Computed values

GaPdCa [P2_1/c] was studied in MACE-MPA-0 (machine-learned potential), where its frequency of the lowest Γ-point optical mode (negative values denote imaginary frequencies) equals 46.24 1/cm.
ordered In0.8Al0.2P0.4Sb0.6 [Imm2] was studied in HSE, where its theoretical band-gap energy equals 0.64 eV.
4Hc-TaSe2 (+1% biaxial strain in the (0001) plane) was studied in rev-vdW-DF2, where its atomic volume equals 22.2 Å³ per atom. Experimentally, unstrained TaSe2 (P63mc) has a volume of 21.75 Å³/atom (diffraction).
Within DD-r2SCANH, PdCaO3 [P6_3/mmc] (at 8 GPa) is found to have a theoretical band-gap energy of 3.21 eV.
Within PBEsol+DMFT, AlNi12As3 [P4/mmm] is found to have a theoretical band-gap energy of 0.00 eV.
PdZn3Au10W2 [Amm2] (-0.5% biaxial strain in the (001) plane) was studied in r²SCAN, where its distance from Au to its farthest first-shell neighbor equals 3.032 Å and its out-of-plane strain normal to (001) equals 0.712 %.
Within PET-OMat-S (machine-learned potential), TiMnCoSn [F-43m] is found to have a ΔHf of -0.27 eV per atom.
AlPd2Y [P6_3/mmc] (-1% biaxial strain in the (0001) plane) was studied in GGA-PBEsol, where its atomic volume equals 18.1 Å³ per atom.
Pd2PtZn2O8 [C2/m] was studied in HSE, where its theoretical direct gap Eg,dir equals 2.620 eV and its median optical transition energy equals 5.800 eV.
Ta4WCrZr2C8 [P-1] (-1.5% biaxial strain in the (001) plane) was studied in MACE-MPA-0 (machine-learned potential), where its atomic volume equals 11.0 Å³ per atom.
Within MACE-MPA-0 (machine-learned potential), Cu2AgSc2 [I4/mmm] is found to have an elastic stiffness c44 of 49.82 GPa, a νH of 0.306, a longitudinal wave speed cL in a polycrystal of 4.561 km/s, a transverse elastic wave velocity in the polycrystal of 2.410 km/s and an elastic Debye temperature θD of 309.7 K.
HfCs2ClBr5 [I4mm] was studied in HSE, where its theoretical band-gap energy equals 4.49 eV.
BiIn [P4/nmm] (+1.6% biaxial strain in the (110) plane) was studied in LDA, where its strain-induced change in total energy equals 3.306 meV/atom and its mean in-plane stress σ∥ (positive = tensile) equals 1.018 GPa.
ordered Ta0.5Nb0.5Co2 [P6_3mc] was studied in SOGGA, where its electronic DOS in a window of about ±0.4 eV centered on the Fermi energy equals 1.523 states/eV per atom, its spin polarisation in the vicinity of the Fermi level equals -12.09 % and its highest spin moment of any atom equals 0.949 μB.
Within RPA@r2SCAN, HfHgN2 [P3m1] is found to have a ΔHf of -0.56 eV per atom.
Within GGA-PBEsol, AlRuIn2O6 [R-3] is found to have an atomic volume of 10.7 Å³ per atom.